Computed values

Within optB88-vdW, In2Ga3As4Bi in I-4m2 (remark: doubtful: it includes the strain energy of another functional's geometry) is found to have a formation energy per atom of -0.16 eV atom⁻¹. Within r2SCAN+D3(BJ), La2YCl3 in C2/m (remark: doubtful: the reference from which the result counts may be unsound) is found to have a ΔE_mix vs. R-3m YCl and R-3m LaCl of -31.72 meV atom⁻¹. YAu5 in P4/mmm was studied in PET-OMAD-S (machine-learned potential), where its Hill shear modulus equals 28.75 GPa, its Young's modulus (Voigt–Reuss–Hill average) equals 80.30 GPa, its C11 equals 140.3 GPa, its C12 equals 119.4 GPa, its C13 equals 117.7 GPa and its C33 equals 184.8 GPa. Within SevenNet-0 (machine-learned potential), YZn5Sb in P4/mmm is found to have a volume of 20.6 Å³/atom. Within PET-OMAD-S (machine-learned potential), Au2O3 in Fdd2 is found to have a volume of 13.0 Å³/atom. Experimentally, Au2O3 (Fdd2) has a volume of 12.95 Å³/atom (diffraction). Sc3N2 in P-3m1 (+1.5% biaxial strain in the (0001) plane, other dimensions held) was studied in r2SCAN (remark: without LO-TO splitting), where its highest-frequency Γ mode without LO–TO splitting equals 523 cm⁻¹. Within PET-OMat-S (machine-learned potential), Mg3HgS2Te2 in P3m1 is found to have a bulk elastic modulus of 40 GPa. KGaSe3 in Cmc21 was studied in r2SCAN, where its theoretical density equals 4.180 g/cc, its mean nearest-neighbour distance equals 2.635 Å, its unit-cell parameter a equals 8.186 Å, its b equals 9.896 Å, its c lattice constant equals 6.781 Å and its mean nearest-neighbour (NN) distance of gallium for a coordination number of 2 equals 2.498 Å. Within PET-OMat-S (machine-learned potential), ScPtAu in I4mm is found to have a bulk elastic modulus of 126 GPa. Within optB88-vdW, Ge7STe6 in R-3m (remark: doubtful: it includes the strain energy of another functional's geometry) is found to have a formation energy per atom of -0.11 eV atom⁻¹. Within r2SCAN+rVV10+SOC, CsRbBr2 in R-3m is found to have a calculated bandgap of 4.69 eV. Within SevenNet-0 (machine-learned potential), TiMoNbIr in F-43m is found to have a Hill shear modulus of 29.70 GPa, a Young's modulus (Voigt–Reuss–Hill average) of 85.53 GPa, a C11 of 250.4 GPa, a C12 of 229.2 GPa, a C44 of 57.36 GPa and a Poisson's ratio (Hill) of 0.440.